We ran r²SCAN on Mg6Hf2ZrIn3 (C2/m) (at 4 GPa) (remark: without LO-TO splitting) and found that its highest optical phonon frequency at Γ is 313 cm-1.

When MgLaPt₂P₂ (No. 164) is calculated with HSEsol (remark: without LO-TO splitting), the highest optical phonon frequency at Γ is 332 cm-1.

We ran PET-OMat-S (machine-learned potential) on ScIn₂N₃ (No. 71) (remark: without LO-TO splitting) and found that its highest optical phonon frequency at Γ is 496 cm-1.

When GaAl₂B₂As₅ (No. 160) (on the lattice of InAl2B2As5) is calculated with GGA-PBEsol (remark: without LO-TO splitting), the highest optical phonon frequency at Γ is 599 cm-1.

We ran PET-OMat-S (machine-learned potential) on epsilon-FeSi-type nickel monosilicide (-2.4% uniaxial strain along [111]) (remark: without LO-TO splitting) and found that its highest optical phonon frequency at Γ is 386 cm-1. In experiments on NiSi (Pnma), the highest zone-centre phonon is 398 cm⁻¹ (film, Raman scattering at room temperature).

We ran DFT-LDA on PdAuIn₂ (No. 225) (remark: without LO-TO splitting) and found that its highest optical phonon frequency at Γ is 133 cm-1.

We ran GGA-PBEsol on InGa₃AlP₅ (No. 160) (remark: without LO-TO splitting) and found that its highest optical phonon frequency at Γ is 444 cm-1.

When AgIn3Sb2Te2 (P-4m2) is calculated with GGA-PBEsol (remark: without LO-TO splitting), the highest optical phonon frequency at Γ is 178 cm-1.

When Al₃NP₂ (No. 186) (at 2.5 GPa) is calculated with r²SCAN (remark: without LO-TO splitting), the highest optical phonon frequency at Γ is 769 cm-1.

We ran GGA-PBEsol on W₂MoC₂Si (No. 38) (remark: without LO-TO splitting) and found that its highest optical phonon frequency at Γ is 650 cm-1.

When Ba₂Zn₄AlGaIn₂ (No. 38) is calculated with GGA-PBEsol (remark: without LO-TO splitting), the highest optical phonon frequency at Γ is 225 cm-1.

We ran HSE on Sc₂InC (No. 166) (remark: without LO-TO splitting) and found that its highest optical phonon frequency at Γ is 522 cm-1.

When Sr₄CdS₅ (No. 139) is calculated with HSE (remark: without LO-TO splitting), the highest optical phonon frequency at Γ is 323 cm-1.

When FePt₂Sb (No. 139) (on the lattice of FeRh2Sb) is calculated with SevenNet-l3i5 (machine-learned potential) (remark: without LO-TO splitting), the highest optical phonon frequency at Γ is 221 cm-1.

We ran r²SCAN on Fe₃Ni₄Ge (No. 123) (at 8 GPa) (remark: without LO-TO splitting) and found that its highest optical phonon frequency at Γ is 319 cm-1.

When Co₃Al (No. 225) is calculated with r²SCAN (remark: without LO-TO splitting), the highest optical phonon frequency at Γ is 360 cm-1.

We ran HSE on Sr₂FeAuP₂ (No. 187) (remark: not the ground state; doubtful: the run may have ended in a false, metastable or unconverged electronic or spin state; without LO-TO splitting) and found that its highest optical phonon frequency at Γ is 280 cm-1.

When L10 AuCu (No. 123) is calculated with rVV10+SOC (remark: without LO-TO splitting), the highest optical phonon frequency at Γ is 186 cm-1.

When In₃Ga₂Al₂P₇ (No. 160) is calculated with GGA-PBEsol (remark: without LO-TO splitting), the highest optical phonon frequency at Γ is 451 cm-1.

When antiperovskite Ca₃SnO (No. 221) (-0.75% biaxial strain in the (111) plane) is calculated with vdW-DF2 (remark: without LO-TO splitting), the highest optical phonon frequency at Γ is 290 cm-1.

When TiW₂C₂ (No. 71) (on the lattice of TiNb2C2) is calculated with GGA-PBEsol (remark: without LO-TO splitting), the highest optical phonon frequency at Γ is 661 cm-1.

We ran HSE on ruthenium sesquisilicide (No. 194) (remark: without LO-TO splitting) and found that its highest optical phonon frequency at Γ is 401 cm-1.

We ran AM05 on HfZr2 (P6/mmm) (-1% biaxial strain in the (0001) plane) (remark: without LO-TO splitting) and found that its highest optical phonon frequency at Γ is 174 cm-1.

When YV2Ge2 (I4/mmm) is calculated with PET-OMat-S (machine-learned potential) (remark: without LO-TO splitting), the highest optical phonon frequency at Γ is 289 cm-1.